DFT results

[DFT-r2SCAN] Ti5Os (space group Cmmm): volume per atom = 16.3 Å^3/atom
[DFT-r2SCAN] monoclinic CoAs2: volume per atom = 15.3 Å^3/atom [expt.: volume 15.42 Å³/atom (diffraction)]
[DFT-r2SCAN] GaNi3Pr4 (space group Pmm2): volume per atom = 23.4 Å^3/atom
[r2SCAN+rVV10] Nb3Bi5O15 (space group Pnc2): volume per atom = 14.1 Å^3/atom
[DFT-r2SCAN] Co4YCa (space group F-43m): volume per atom = 15.5 Å^3/atom
[DFT-r2SCAN] OsRu3 (space group P63/mmc): volume per atom = 13.6 Å^3/atom
[DFT-r2SCAN] AlInZn3O6 (space group R3m): volume per atom = 11.4 Å^3/atom
[r2SCAN+rVV10] Hg4TeSe3 (space group P-43m): volume per atom = 30.4 Å^3/atom
[r2SCAN+D4] Li2ZrF6 (space group P-31m): volume per atom = 10.9 Å^3/atom [expt.: volume 11.12 Å³/atom (diffraction)]
[DFT-r2SCAN] TiIn2O5 (space group Pnma): volume per atom = 11.9 Å^3/atom
[DFT-r2SCAN] Ti3CBi (space group Cmcm): volume per atom = 16.2 Å^3/atom
[DFT-r2SCAN] GaTi3C (space group Cmcm): volume per atom = 14.1 Å^3/atom